Calculated properties

With r2SCAN's bands fitted to HSE06's (with spin-orbit coupling), we obtain for Al2ZnGeN4 [Pmn21] (temperature: 300, bands: hse06, carriers: electrons, doping: 19) a HSE06+SOC band gap of the bands used of 4.44 eV.
With r²SCAN, we obtain for Os4CeB4 [P42/n] a phonon mean free path at 50% cumulative lattice thermal conductivity at room temperature (BTE, r2SCAN) of 67.7 nm and a τ_4ph⁻¹/τ_tot⁻¹ for heat-carrying modes (r2SCAN-BTE, T = 300 K) of 3.9 %.
Calculations on Mn3Fe [Immm] with r2SCAN, from the optical spectrum yield a plasma frequency of the conduction electrons of 3.02 eV.
With r²SCAN, we obtain for ZrHf2GeO8 [I-42m] a maximum energy harvesting figure of merit e31,f²/ε of 134.2 GPa.
Calculations on GaY3O [Pnma] with r²SCAN yield an average volume per atom of 21.1 Å³/atom.
Calculations on SnTi3O8 [Immm] with r²SCAN yield a net spin moment of 0.00 μ_B/atom.
With HSE, we obtain for alpha-cristobalite silica [P41212] a calculated minimum vertical gap between the valence and conduction bands of 7.51 eV. Measurements on SiO2 (P42/mnm) find an optical gap of 8.75 eV (single crystal, 290 K, optical absorption threshold).
Calculations on NbSbO5 [C2/c] with DD-RSH-CAM with spin-orbit coupling yield a calculated band gap of 4.96 eV.
Calculations on strontium germanate [P-1] (temperature: 300, mass of: Ge, mass: 28.1) with Boltzmann equation in r2SCAN, with Ge's mass set to 28.1 yield an off-diagonal share of the phonon thermal conductivity at room temperature from r2SCAN Boltzmann transport with one atomic species assigned a different mass of 16.69 %, a relative weight of four-phonon processes in the scattering of heat-conducting phonons at room temperature after changing the mass of one atomic species (r2SCAN Boltzmann transport) of 6.3 %, a κ-weighted median phonon MFP at room temperature with mass substitution on one element (Boltzmann transport, r2SCAN meta-GGA) of 32.9 nm, a BTE-calculated LTC along the a axis at room temperature using r2SCAN with one element assigned a different mass of 1.96 W m-1 K-1, a r2SCAN lattice thermal conductivity κ_lat in the b direction at room temperature from the Boltzmann transport equation with one element's mass altered of 2.06 W m-1 K-1 and a phonon thermal conductivity in the c direction at room temperature from the BTE with r2SCAN force constants and one element assigned a different mass of 2.22 W m-1 K-1.
Calculations on IrMgY4 [F-43m] with r²SCAN yield a shear modulus of elasticity of 23 GPa and an E of 61 GPa.
Calculations on SnB4S7 [Pmn21] with Meep, on r2SCAN+rVV10 with the gap of HSE06 yield an efficiency η of a metalens zone (λ = 532 nm) of 80.2 %.
Calculations on BaMn2O9As2 [C2] with r2SCAN+U yield a density of 4.41 g cm⁻³ and a decomposition energy ΔEd (compound minus competing phases) of 30 meV atom⁻¹.
With HSE, we obtain for cadmium selenite [Pnma] a calculated band gap of 4.76 eV.
With r²SCAN, we obtain for Bi3SbO7 [P-1] a ΔHf of -1.42 eV per atom.
Calculations on YSc2O4 [Pm] (gap: HSE06, wavelength: 365, period: 100, width: 30, height: 150) with Meep, on r2SCAN yield a WGP ER (λ = 365 nm) of 2.6 dB and a wire grid polarizer transmission (365 nm) of 84 %.
Calculations on K2GeF6 [P63mc] with r2SCAN+rVV10 yield a bulk modulus B0 of 33 GPa.
Calculations on the (101) face of Sn2CdCaAs4 [I-4] with r2SCAN+rVV10 yield a surface energy per unit area of 0.65 J/m^2.
With r²SCAN, we obtain for the (310) face of Nd5GeSe4 [I4/m] a surface energy per unit area of 0.63 J/m^2.
With DD-RSH-CAM, we obtain for praseodymium gallate [Pnma] (remark: 4f levels left out) a calculated band gap of 6.66 eV.
With HSE, we obtain for Sr2Si5N8 [Pmn21] a calculated band gap of 4.48 eV. Measurements on it find an optical gap of 4.4 eV (approximate, reflection spectrum).
Calculations on β-zirconium monosilicide with r²SCAN yield an electrical resistivity of a square nanowire 8 nm wide at room temperature (r2SCAN, with any SOC correction) of 32.4 μΩ·cm, an electron Drude lifetime τD at room temperature from r2SCAN, with spin–orbit correction if any of 27.1 fs, a ρph(77 K) from Ziman's formula (r2SCAN, with any SOC correction) of 1.29 μΩ·cm, a plasma frequency (r2SCAN, with any SOC correction) of 3.67 eV, a (1/ρ)(dρ/dT) of the phonon-limited resistivity at room temperature in r2SCAN with any SOC correction of 0.403 % per K and a maximum-to-minimum directional resistivity ratio of 1.31.
Calculations on Cu2SrSb2 [P4/nmm] with r²SCAN yield a density of 6.79 g cm⁻³, a decomposition energy ΔEd (compound minus competing phases) of -2 meV atom⁻¹, a crystal binding energy relative to isolated atoms of 3.44 eV per atom and a density of states at the Fermi level of 0.29 per eV per atom.
Calculations on PdPbBr6 [C2/c] with r²SCAN yield a bulk modulus B0 of 15 GPa.
Calculations on Ra3Lu4O9 [R-3] with r²SCAN yield a r2SCAN Boltzmann-transport lattice thermal conductivity κl along the best-conducting direction at room temperature of 1.97 W m-1 K-1.
Calculations on RuCo2Mn3As3 [Amm2] with r²SCAN yield a max. atomic moment of 3.76 μB, a magnetisation μ0M of 1.19 T, a magnitude of the spin polarization at the Fermi level of 13 % and an energetic preference for ferromagnetism over the lowest-lying alternative ordering of 8 meV per magnetic atom.
Calculations on BeTl2Cl4 [Pnma] with r2SCAN+rVV10 yield a net spin moment of 0.00 μ_B/atom.
Calculations on Bi2BaCs [P4/mmm] with r²SCAN yield a net spin moment of 0.00 μ_B/atom.
With r²SCAN, we obtain for BiLa3S6 [R-3] a shear modulus of elasticity of 18 GPa and an E of 50 GPa.
Calculations on Bi4Se2S [R-3m] with vdW-DF3-opt2 yield a net spin moment of 0.00 μ_B/atom.
With HSE, we obtain for MoLaO4 [C2/c] an average volume per atom of 13.7 Å³/atom.
Calculations on praseodymium monosilicide [Pnma] with PBEsol with the coupling to phonons yield an electronic specific heat coefficient γ of 4.77 mJ/(mol K²).
With r2SCAN+rVV10, we obtain for the (111) face of hafnium diantimonide [P4/nmm] a work function φ of 4.56 eV.